Task: estimate the PBE+D3(BJ) result for AlCl3 (C2/m) (at 4 GPa).
Answer: calculated band gap 4.8 eV

Task: estimate the LDA (VWN) result for Sc$_2$Ge$_2$S$_5$ (P$\bar{3}$m1).
Answer: effective mass of electrons 0.35 m_0

Task: estimate the SevenNet-l3i5 (machine-learned potential) result for MgCu$_2$ (P6/mmm).
Answer: volume per atom 14 Å^3/atom
When MgCu2 (Fd-3m) is measured, the volume is 14.42 Å³/atom (diffraction).

Task: estimate the DFT-r2SCAN result for Cs$_2$AuInBr$_6$ (P4/mmm) (remark: doubtful: it includes the strain energy of another functional's geometry).
Answer: ΔE$_f$ -1.4 eV atom⁻¹

Q: What does AM05 give for TiNbCl6 (Fm-3m) (at 4 GPa)?
A: The volume per atom is 26 Å^3/atom.

Task: estimate the DFT-HSE06 result for a 2D sheet of GeBi$_2$Se$_2$Te$_2$.
Answer: calculated direct band gap 1.315 eV

Task: estimate the AM05 result for RbNbWO$_6$ (Imma).
Answer: calculated direct band gap 2.954 eV

Task: estimate the DFT (LDA) result for Sn4SSe3 (Pm).
Answer: calculated direct band gap 0.560 eV
Experiment gives Sn4SSe3 (alloy, Pnma) a band gap of 0.94 eV (300 K).

Task: estimate the PET-OMat-S (machine-learned potential) result for NaNiSe2 (C2/c) (+2% biaxial strain in the (001) plane) (remark: doubtful: it relaxed to a cell whose proportions differ from the given one's by over 8%).
Answer: energy relative to the unstrained structure 3.364 meV atom⁻¹ and average in-plane stress (tensile positive) 1.177 GPa

Task: estimate the rev-vdW-DF2 result for WMo$_3$S$_8$ (P$\bar{6}$m2).
Answer: hole effective mass (harmonic mean over directions) 0.789 m_0, G$_{VRH}$ 41.39 GPa, E$_{Hill}$ 100.4 GPa, elastic stiffness c11 228.7 GPa and elastic stiffness c12 55.29 GPa

Task: estimate the PBE0@PBE result for GeSi$_5$N$_8$ (I$\bar{4}$).
Answer: calculated band gap 5.9 eV

Q: What does MACE-MPA-0 (machine-learned potential) give for zinc-blende GaSb (F-43m) (+1% uniaxial strain along [001])?
A: The energy relative to the unstrained structure is 0.385 meV atom⁻¹ and the longitudinal stress in uniaxial tension (+) or compression (−) is 0.418 GPa.

Task: estimate the PET-OMat-S (machine-learned potential) result for Sr$_2$PbSnO$_6$ (I4/m) (under 6 GPa).
Answer: volume per atom 14 Å^3/atom

Q: What does PET-MAD-S 1.6 (machine-learned potential) give for AlB2-type tantalum diboride (shear strain of +3.38% between the [11$\bar{2}$0] and [1$\bar{1}$00] directions)?
A: The energy relative to the unstrained structure is 6.533 meV atom⁻¹ and the σ$_{shear}$ is 6.777 GPa.

Task: estimate the revPBE result for Ag$_2$InTaO$_5$ (P4mm) (under 5 GPa).
Answer: DOS within ~0.2 eV of E$_F$ 0.041 states/eV per atom

Task: estimate the DFT-PBE result for hafnium(IV) silicate (F$\bar{4}$3m) (-1.6% (001) biaxial strain).
Answer: ρ 3.234 g/cm3, ⟨d$_{NN}$⟩ 1.680 Å, shortest Hf–neighbor distance in the first coordination shell 1.932 Å, maximum first-shell Hf–neighbour separation r$_{max}$ 1.932 Å and strain along the (001) plane normal 2.433 %
In the lab, unstrained HfSiO4 (tetragonal, I41/amd) shows a density of 7 g/cm³ (298 K).